First-principles data

Task: estimate the r²SCAN result for LiLaSe2 [R-3m].
Answer: bulk elastic modulus 38 GPa

Task: estimate the r²SCAN result for CoGa<sub>3</sub> [No. 136].
Answer: plasma frequency anisotropy ω<sub>p</sub>,mid/ω<sub>p</sub>,max along the principal axes 0.95, total solar absorptance of a smooth, flat surface 51 %, visible light transmission (VLT) at 200 nm film thickness 0.00 %, plasmonic figure of merit −ε′/ε″ at 555 nm 0.00, optical reflectance for 555 nm light 50 % and absolute reflectance anisotropy between polarizations at 555 nm 5 points

Task: estimate the r²SCAN result for Na<sub>4</sub>Sc<sub>3</sub>InSi<sub>8</sub>O<sub>24</sub> [No. 3].
Answer: aa component of the lattice thermal conductivity tensor at 300 K (BTE with r2SCAN force constants) 5.76 W m⁻¹ K⁻¹, b-axis κ<sub>l</sub> at T = 300 K obtained by solving the BTE with the r²SCAN functional 3.24 W m⁻¹ K⁻¹, lattice thermal conductivity along the c axis at 300 K (BTE, r2SCAN) 3.14 W m⁻¹ K⁻¹, phonon mean free path at 50% cumulative lattice thermal conductivity at 300 K (BTE, r2SCAN) 20.9 nm, κ<sub>L</sub> (avg., isotopically pure, 300 K, r2SCAN-BTE) 4.00 W m⁻¹ K⁻¹ and four-phonon contribution to the total scattering rate of heat-carrying phonons at 300 K (BTE, r2SCAN) 11.3 %

Task: estimate the r²SCAN result for Zr<sub>4</sub>C<sub>3</sub>O [No. 65].
Answer: density ρ 6.75 g cm⁻³, energy relative to competing phases 4 meV/atom and D(E<sub>F</sub>) 0.22 per eV per atom

Task: estimate the r2SCAN, for the best-conducting or the mean polarisation result for Ta5B6 [Cmmm] (remark: above a zero of ε1 at 2.52 eV that is too damped to count).
Answer: lowest plasmon energy for the electric field along the most conductive direction or averaged over directions 23.73 eV

Task: estimate the r2SCAN+rVV10 result for Ca<sub>6</sub>Bi<sub>3</sub>O [No. 9].
Answer: enthalpy of formation -1.35 eV/atom

Task: estimate the r²SCAN result for Cr<sub>3</sub>TiN<sub>4</sub> [No. 221].
Answer: chroma 2, CIE L* 67, redness (a*) -2, b* color value (+ yellow, − blue) 0.0, lowest principal plasma energy 4.06 eV and plasma frequency anisotropy ω<sub>p</sub>,mid/ω<sub>p</sub>,max along the principal axes 1

Task: estimate the r²SCAN result for Fe2As [P4/nmm].
Answer: atomic volume 14.0 Å³/atom
Experiment gives Fe2As (P4/nmm) a volume of 13.10 Å³/atom (diffraction).

Q: What does r²SCAN give for the Cu<sub>3</sub>In(10-10) surface [No. 194]?
A: The surface energy per unit area is 0.98 J/m^2.

Q: What does AMSET without the carriers' screening of phonons (r2SCAN's bands fitted to HSE06's, with spin-orbit coupling) give for SnHfTe4 [#36]?
A: The p-type carrier mobility at 600 K computed with AMSET is 67 cm² V⁻¹ s⁻¹, the maximum p-type power factor at 600 K from AMSET is 10.7 μW/(cm K²), the Seebeck coefficient calculated with AMSET at 600 K and a hole concentration of 10¹⁹ cm⁻³ is 264 μV/K, the p-type zT_max at 600 K for an assumed κ<sub>lat</sub> is 0.44, the AMSET-calculated p-type mobility at 600 K along the axis with the second-highest mobility is 64 cm² V⁻¹ s⁻¹ and the polar optical phonon scattering rate of holes in the pure crystal at 600 K is 63.0 per ps.

Task: estimate the HSE result for α-cadmium uranate.
Answer: magnetization M 0.00 μB per atom

Q: What does r2SCAN+rVV10 give for the (110) surface of Y4BiTe7 [P-4m2]?
A: The surface energy per unit area is 0.50 J/m^2.

Task: estimate the a photodiode's simulation (drift-diffusion, with HSE06's gap and AMSET on r2SCAN's bands) result for alpha-yttrium pyrosilicate.
Answer: product of 3 dB bandwidth and QE 0.00 GHz and QE (λ = 193 nm) 0.00 %

Q: What does r2SCAN+rVV10 give for Nd<sub>4</sub>GaTe<sub>3</sub> [No. 13]?
A: The bulk elastic modulus is 59 GPa.

Task: estimate the r²SCAN result for NbCaN2 [#166].
Answer: magnetization M 0.00 μB per atom

Task: estimate the the Boltzmann equation for a metal (on r2SCAN's electron-phonon coupling, with PBEsol's spin-orbit correction) result for Ge<sub>2</sub>Te<sub>3</sub> [No. 164].
Answer: electron λ<sub>mfp</sub> (300 K, r2SCAN, any SOC correction applied) 3.9 nm, resistivity due to phonon scattering at 300 K, calculated with the r2SCAN functional and any correction for spin-orbit interaction 50.63 μΩ-cm, electrical resistivity of a square nanowire 8 nm wide at 300 K (r2SCAN, with any SOC correction) 59.7 μΩ-cm, τ<sub>Drude</sub> (300 K, r2SCAN, SOC-corrected where applicable) 5.3 fs, electrical resistivity anisotropy ratio (max/min) 1.66 and ρ<sub>el</sub>-ph (T = 300 K, lowest-resistivity direction) 43.91 μΩ-cm

Q: What does r²SCAN give for lithium metathiogermanate (Li<sub>2</sub>GeS<sub>3</sub>) [No. 36]?
A: The magnetization M is 0.00 μB per atom.

Q: What does r²SCAN give for Gd<sub>2</sub>ZrO<sub>5</sub> [No. 62] (remark: the magnetic order is undecided)?
A: The magnetization M is 0.00 μB per atom.

Q: What does r²SCAN give for SrSn<sub>3</sub>S<sub>4</sub> [No. 6]?
A: The enthalpy of formation is -0.96 eV/atom.

Q: What does r2SCAN, with independent particles give for Ho<sub>2</sub>Re<sub>2</sub>C<sub>3</sub> [No. 12]?
A: The film k at 193 nm is 2.07, the film RI at 193 nm is 1.97 and the thickness giving an optical density (OD) of 3 at a wavelength of 193 nm is 51 nm.

Task: estimate the r²SCAN result for Tb<sub>2</sub>MgGe<sub>3</sub> [No. 62].
Answer: enthalpy of formation -0.75 eV/atom

Q: What does r2SCAN+U give for CaCuGe<sub>2</sub>O<sub>6</sub> [No. 15]?
A: The enthalpy of formation is -2.03 eV/atom.

Q: What does r2SCAN+DMFT at 600 K with a fixed double counting, paramagnetic, with an assumed rate for phonons give for HoTiFe8Co3 [Imm2]?
A: The dc resistivity ρ at T = 600 K (DMFT) is 92 μΩ-cm.

Q: What does r2SCAN, from the elastic constants give for La3NTe3 [Pnma]?
A: The polycrystalline longitudinal sound velocity is 3.46 km/s, the polycrystalline transverse sound velocity is 1.90 km/s and the Debye temperature θ<sub>D</sub> calculated from elastic constants is 198 K.